| Compound | Space group | observed | Method | Average volume per atom [A^3/atom] |
|---|---|---|---|---|
| Ta2YLaO8 | C2 | - | MACE-MPA-0+D3(BJ) (machine-learned potential) | 13 |
| B20 MnSi | - | volume 11.82 Å³/atom (diffraction) | MACE-MPA-0 (machine-learned potential) | 12 |
| NiCuAl | Imm2 | - | PBE | 12 |
| TiAl2 | I41/amd | TiAl2 (Cmmm): volume 16.09 Å³/atom (diffraction) | EAM (force field) | 17 |